Calculated properties

compound, symmetry, system, method, result, experiment
wurtzite GaSb, -, -, PBEsol, density 5.569 g/cc; mean nearest-neighbour (NN) spacing 2.644 angstrom; a-axis length 4.308 angstrom; unit-cell edge length c 7.105 angstrom; mean bond length between the Sb site and its 4 nearest neighbours 2.647 angstrom, "GaSb (zincblende, F-43m): density = 5.6 g/cm³ (300 K)"
ReSTe, P-3m1, -, PBE+D3(BJ), density 9.460 g/cc; mean nearest-neighbour (NN) spacing 2.553 angstrom; a-axis length 3.317 angstrom; unit-cell edge length c 25.50 angstrom; mean bond length between the Re site and its 6 nearest neighbours 2.554 angstrom, -
Hg-Bi compound HgBi₂, P6/mmm, -, PBE, density 11.09 g/cc; mean nearest-neighbour (NN) spacing 3.292 angstrom; a-axis length 5.674 angstrom; unit-cell edge length c 3.323 angstrom; mean bond length between the Hg site and its 14 nearest neighbours 3.623 angstrom, -
CNi₃Pb, Pm3̄m, -, PBE, density 10.62 g/cc; mean nearest-neighbour (NN) spacing 2.140 angstrom; a-axis length 3.953 angstrom; mean bond length between the Pb site and its 12 nearest neighbours 2.795 angstrom, -
CuPt-ordered GaInSb₂, -, -, PBE, density 5.341 g/cc; mean nearest-neighbour (NN) spacing 2.741 angstrom; a-axis length 4.546 angstrom; unit-cell edge length c 22.30 angstrom; minimum nearest-neighbour distance for Ga 2.692 angstrom, -
CdCl2, P-3m1, -, rev-vdW-DF2, density 4.071 g/cc; mean nearest-neighbour (NN) spacing 2.657 angstrom; a-axis length 3.858 angstrom; unit-cell edge length c 5.801 angstrom; mean bond length between the Cd site and its 6 nearest neighbours 2.657 angstrom, "CdCl2 (hexagonal, R-3m): density = 4.047 g/cm³ (298 K)"
zinc iron telluride ZnFeTe₂, Pmmm, -, PBEsol, density 7.382 g/cc; mean nearest-neighbour (NN) spacing 2.763 angstrom; a-axis length 3.800 angstrom; unit-cell parameter b 4.010 angstrom; unit-cell edge length c 5.555 angstrom; mean bond length between the Fe site and its 6 nearest neighbours 2.768 angstrom, -
OsSeTe, Pmn2₁, -, PBE, density 10.33 g/cc; mean nearest-neighbour (NN) spacing 2.557 angstrom; a-axis length 3.980 angstrom; unit-cell parameter b 5.124 angstrom; unit-cell edge length c 6.254 angstrom; mean bond length between the Os site and its 6 nearest neighbours 2.582 angstrom, -
lutetium copper sulfide Lu₂CuS₄, I4/mmm, -, PBEsol, density 6.843 g/cc; mean nearest-neighbour (NN) spacing 2.396 angstrom; a-axis length 4.301 angstrom; unit-cell edge length c 14.21 angstrom; mean bond length between the Lu site and its 9 nearest neighbours 2.951 angstrom, -
Fe-Ru compound FeRu, Pm3̄m, (001) in-plane biaxial strain of +1%, PBEsol, density 10.45 g/cc; mean nearest-neighbour (NN) spacing 2.531 angstrom; minimum first-shell distance around Ru 2.531 angstrom; d_max from Ru to its first coordination shell 2.531 angstrom; strain perpendicular to the (001) plane -1.952 %, -
sodium barium gallium fluoride NaBaGaF₆, P312, -, PBE, density 3.774 g/cc; mean nearest-neighbour (NN) spacing 2.056 angstrom; a-axis length 5.662 angstrom; unit-cell edge length c 5.453 angstrom; mean bond length between the Na site and its 6 nearest neighbours 2.297 angstrom, -
In2B3As2Sb3, Cm, -, PBEsol, density 6.345 g/cc; mean nearest-neighbour (NN) spacing 2.285 angstrom; a-axis length 12.01 angstrom; unit-cell parameter b 3.397 angstrom; unit-cell edge length c 11.17 angstrom; β (conventional cell) 116.8 deg, -
Rh-Ag-Cu-In compound RhAgCuIn, Pmmm, -, PBEsol, density 10.55 g/cc; mean nearest-neighbour (NN) spacing 2.712 angstrom; a-axis length 3.821 angstrom; unit-cell parameter b 3.851 angstrom; unit-cell edge length c 4.162 angstrom; mean bond length between the Rh site and its 12 nearest neighbours 2.791 angstrom, -
tin lead germanide SnPbGe₂, P4̄m2, -, PBE, density 6.171 g/cc; mean nearest-neighbour (NN) spacing 2.726 angstrom; a-axis length 4.474 angstrom; unit-cell edge length c 6.333 angstrom; mean bond length between the Pb site and its 4 nearest neighbours 2.771 angstrom, -
Ti-Nb-Ni-Al compound TiNbNi₄Al₂, P4/mmm, -, PBE, density 6.781 g/cc; mean nearest-neighbour (NN) spacing 2.570 angstrom; a-axis length 4.194 angstrom; unit-cell edge length c 5.980 angstrom; mean bond length between the Ni site and its 8 nearest neighbours 2.575 angstrom, -
fluorite O₂Zr, -, -, LDA, density 6.417 g/cc; mean nearest-neighbour (NN) spacing 2.180 angstrom; a-axis length 5.034 angstrom; mean bond length between the Zr site and its 8 nearest neighbours 2.180 angstrom, "density = 5.89 g/cm³ (cubic, single crystal, synthetic gem cubic zirconia), a = 5.07 Å (fluorite)"
simple cubic Ge, Pm-3m, -, PBE, density 6.066 g/cc; mean nearest-neighbour (NN) spacing 2.709 angstrom; a-axis length 2.709 angstrom; mean bond length between the Ge site and its 3 nearest neighbours 2.709 angstrom, "Ge (α, Fd-3m): density = 5.32 g/cm³"
cubic Laves phase Ir₂Zr, -, -, PBEsol, density 15.91 g/cc; mean nearest-neighbour (NN) spacing 2.748 angstrom; a-axis length 7.350 angstrom; mean bond length between the Zr site and its 16 nearest neighbours 3.081 angstrom, a = 7.359 Å (diffraction)
titanium platinum silicide TiPtSi, F4̄3m, (001) in-plane biaxial strain of -1.6%, PBE, density 8.880 g/cc; mean nearest-neighbour (NN) spacing 2.544 angstrom; minimum first-shell distance around Pt 2.544 angstrom; d_max from Pt to its first coordination shell 2.544 angstrom; strain perpendicular to the (001) plane 1.976 %, -
AsCdMg₂P, P3m1, -, PBE, density 4.170 g/cc; mean nearest-neighbour (NN) spacing 2.685 angstrom; a-axis length 4.247 angstrom; unit-cell edge length c 6.805 angstrom; mean bond length between the Cd site and its 4 nearest neighbours 2.687 angstrom, -
sodium antimonide NaSb, F4̄3m, -, r²SCAN, density 2.868 g/cc; mean nearest-neighbour (NN) spacing 3.008 angstrom; a-axis length 6.947 angstrom; minimum nearest-neighbour distance for Na 3.008 angstrom, NaSb (P21/c): density = 4.03 g/cm³ (X-ray)
copper zinc aluminum arsenide CuZnAlAs₂, Pmmm, -, PBE, density 5.032 g/cc; mean nearest-neighbour (NN) spacing 2.562 angstrom; a-axis length 3.713 angstrom; unit-cell parameter b 3.839 angstrom; unit-cell edge length c 7.079 angstrom; mean bond length between the Zn site and its 8 nearest neighbours 2.631 angstrom, -
A15 Cr₃Si, -, -, PBE, density 6.652 g/cc; mean nearest-neighbour (NN) spacing 2.323 angstrom; a-axis length 4.513 angstrom; mean bond length between the Cr site and its 14 nearest neighbours 2.622 angstrom, "density = 6.45 g/cm³, a = 4.564 Å (A15, X-ray diffraction)"
niobium oxide Nb₂O₅, P2/m, -, PBEsol, density 4.590 g/cc; mean nearest-neighbour (NN) spacing 1.920 angstrom; a-axis length 3.836 angstrom; unit-cell parameter b 3.848 angstrom; unit-cell edge length c 6.748 angstrom; β (conventional cell) 105.1 deg, "density = 4.55 g/cm³ (H-Nb2O5), a = 21.08, b = 3.83, c = 19.33 Å (298 K, powder X-ray diffraction, on the paper's own axes)"